{"compound": "hafnium tungsten oxide HfWO₄", "space_group": "P4/nmm, #129", "method": "DFT-r2SCAN", "a [angstrom]": 3.548, "cell length c [angstrom]": 9.793, "crystal density [g cm⁻³]": 11.48, "average nearest-neighbour interatomic distance [angstrom]": 2.148, "shortest center-to-vertex distance in the O coordination polyhedron [angstrom]": 2.135, "longest O bond length in the first coordination shell [angstrom]": 2.520}
{"compound": "V₂Pt₂S₆TeSe", "space_group": "P1, #1", "system": "spins ferromagnetic", "method": "r2SCAN+D3(BJ)", "a [angstrom]": 6.599, "cell parameter along the b axis [angstrom]": 6.804, "cell length c [angstrom]": 6.807, "crystal density [g cm⁻³]": 6.266, "average nearest-neighbour interatomic distance [angstrom]": 2.363}
{"compound": "baddeleyite-type TiO₂", "space_group": "P2₁/c, #14", "system": "+2% uniaxial strain along [010]", "method": "DFT-HSE06", "a [angstrom]": 4.770, "cell parameter along the b axis [angstrom]": 4.949, "cell length c [angstrom]": 4.993, "crystal density [g cm⁻³]": 4.571, "average nearest-neighbour interatomic distance [angstrom]": 1.911, "shortest center-to-vertex distance in the O coordination polyhedron [angstrom]": 1.874, "lab value": "unstrained TiO2 (akaogiite, P21/c): density = 4.72 g/cm³"}
{"compound": "CaTcF6", "space_group": "R-3", "method": "DFT-PBEsol", "a [angstrom]": 5.882, "cell length c [angstrom]": 14.41, "crystal density [g cm⁻³]": 2.908, "average nearest-neighbour interatomic distance [angstrom]": 1.965, "shortest center-to-vertex distance in the Tc coordination polyhedron [angstrom]": 1.926, "longest Tc bond length in the first coordination shell [angstrom]": 1.926}
{"compound": "hafnium tantalum tin telluride HfTaSnTe₆", "space_group": "P3m1, #156", "system": "+3% uniaxial strain along [11-20]", "method": "r2SCAN+D3(BJ)", "a [angstrom]": 3.937, "cell length c [angstrom]": 20.16, "crystal density [g cm⁻³]": 7.494, "average nearest-neighbour interatomic distance [angstrom]": 2.865, "shortest center-to-vertex distance in the Te coordination polyhedron [angstrom]": 2.825, "longest Te bond length in the first coordination shell [angstrom]": 2.921}
{"compound": "intermetallic Rh₂Co", "space_group": "C2/m, #12", "system": "-1.5% uniaxial strain along [010]", "method": "DFT-PBEsol", "a [angstrom]": 9.614, "cell parameter along the b axis [angstrom]": 2.612, "cell length c [angstrom]": 6.213, "crystal density [g cm⁻³]": 11.63, "average nearest-neighbour interatomic distance [angstrom]": 2.556, "shortest center-to-vertex distance in the Rh coordination polyhedron [angstrom]": 2.548}
{"compound": "Nb₂ZrSeTe₅", "space_group": "P3m1, #156", "system": "+1.2% biaxial strain in the (0001) plane", "method": "r2SCAN+D3(BJ)", "a [angstrom]": 3.777, "cell length c [angstrom]": 19.98, "crystal density [g cm⁻³]": 6.688, "average nearest-neighbour interatomic distance [angstrom]": 2.796, "shortest center-to-vertex distance in the Nb coordination polyhedron [angstrom]": 2.639, "longest Nb bond length in the first coordination shell [angstrom]": 2.830}
{"compound": "yttrium gallium oxide Y₃GaO₆", "space_group": "Cmc2₁, #36", "system": "at 5 GPa", "method": "DFT-r2SCAN", "a [angstrom]": 8.751, "cell parameter along the b axis [angstrom]": 10.97, "cell length c [angstrom]": 5.364, "crystal density [g cm⁻³]": 5.579, "average nearest-neighbour interatomic distance [angstrom]": 2.019, "shortest center-to-vertex distance in the Y coordination polyhedron [angstrom]": 2.176, "lab value": "Y3GaO6 (Cmc21): a = 8.843, b = 11.098, c = 5.398 Å (powder, 295 K, X-ray diffraction, on the paper's own axes)"}
{"compound": "KYbBr3", "space_group": "Pm-3m", "system": "+1.5% biaxial strain in the (111) plane", "method": "DFT-HSE06", "a [angstrom]": 5.668, "crystal density [g cm⁻³]": 4.124, "average nearest-neighbour interatomic distance [angstrom]": 3.060, "shortest center-to-vertex distance in the Yb coordination polyhedron [angstrom]": 2.834, "longest Yb bond length in the first coordination shell [angstrom]": 2.834, "ε_zz (z normal to the (111) plane) [%]": -1.628}
{"compound": "weberite-type La₃NbO₇", "space_group": "Pnma, #62", "system": "-2.4% biaxial strain in the (100) plane", "method": "DFT-r2SCAN", "a [angstrom]": 7.912, "cell parameter along the b axis [angstrom]": 10.90, "cell length c [angstrom]": 7.500, "crystal density [g cm⁻³]": 6.381, "average nearest-neighbour interatomic distance [angstrom]": 2.137, "shortest center-to-vertex distance in the O coordination polyhedron [angstrom]": 1.950, "lab value": "La3NbO7 (Pnma): a = 7.747, b = 11.149, c = 7.611 Å (diffraction, on the paper's own axes)"}
{"compound": "Fe3Ir2Ni5", "space_group": "P3m1", "system": "+3% uniaxial strain along [0001]", "method": "DFT-PBEsol", "a [angstrom]": 2.559, "cell length c [angstrom]": 20.77, "crystal density [g cm⁻³]": 11.92, "average nearest-neighbour interatomic distance [angstrom]": 2.507, "shortest center-to-vertex distance in the Ni coordination polyhedron [angstrom]": 2.475, "longest Ni bond length in the first coordination shell [angstrom]": 2.613}
{"compound": "Bi2Te3", "space_group": "C2/m", "system": "at 1 GPa", "method": "rev-vdW-DF2", "a [angstrom]": 15.60, "cell parameter along the b axis [angstrom]": 4.323, "cell length c [angstrom]": 9.764, "crystal density [g cm⁻³]": 8.095, "average nearest-neighbour interatomic distance [angstrom]": 2.994, "shortest center-to-vertex distance in the Bi coordination polyhedron [angstrom]": 2.978, "lab value": "Bi2Te3 (hexagonal, R-3m) at ambient pressure: density = 7.74 g/cm³ (298 K)"}